First-principles data

compound & space group & theory & volume per atom [Å^3/atom] & lab value \\
\hline
Hf$_{4}$TaNb$_{3}$N$_{4}$ & I4mm, No. 107 & HSE & 14.1 & - \\
InNiBi & F-43m & DFT-LDA & 20.8 & - \\
WMoC & P$\bar{3}$m1, No. 164 & r²SCAN & 12.5 & - \\
Co$_{5}$Ni & P$\bar{6}$2m, No. 189 & r²SCAN+rVV10 & 10.5 & - \\
RbCuO2 & P21/m & r²SCAN & 19.5 & RbCuO2 (Cmcm): volume = 19.50 Å³/atom (diffraction) \\
SrBiSe$_{2}$F & P4/nmm, No. 129 & r²SCAN+D3(BJ) & 24.9 & - \\
Zn2IrPd5 & Cmmm & PET-MAD-S 1.6 (machine-learned potential) & 14.3 & - \\
CaZn$_{3}$Al & I4mm, No. 107 & r²SCAN+D3(BJ) & 18.6 & - \\
IrBi2 & C2/m & r²SCAN & 26.6 & - \\
ScZr$_{2}$Zn$_{3}$ & P4/mmm, No. 123 & HSE12s & 18.7 & - \\
Zn4P2SbAs5 & Cm & GGA-PBEsol & 22.2 & - \\
Pd2SnSe3 & P-3m1 & GGA-PBEsol & 20.4 & - \\
Ti$_{2}$WAl$_{9}$ & Fmmm, No. 69 & r²SCAN & 15.3 & - \\
AcCuF$_{6}$ & R$\bar{3}$m, No. 166 & GGA-PBEsol & 12.5 & - \\
PtAuAg2 & P-6m2 & EAM (force field) & 16.1 & - \\
AgBrCl & Cm, No. 8 & r²SCAN+D3(BJ) & 25.6 & - \\
Ga$_{2}$BN$_{2}$P & Imm2, No. 44 & GGA-PBEsol & 11.5 & - \\
Li2Cd2Ti & P4/m & SevenNet-0 (machine-learned potential) & 17.9 & - \\
Ti2PtSiGe & Pmc21 & HSE12s & 15.0 & - \\
BaGa2Se4 & Cccm & r²SCAN & 29.4 & - \\
Cs2Ga2P2O & C2/m & OFR2 & 24.4 & - \\
ScLiSe$_{2}$ & P$\bar{4}$2$_{1}$m, No. 113 & HSE & 21.0 & - \\
Hf$_{3}$ZrPd$_{4}$Ge$_{4}$ & Pm, No. 6 & GGA-PBEsol & 16.5 & - \\
In3GaBNP4 & Cm & PET-MAD-S 1.6 (machine-learned potential) & 19.1 & - \\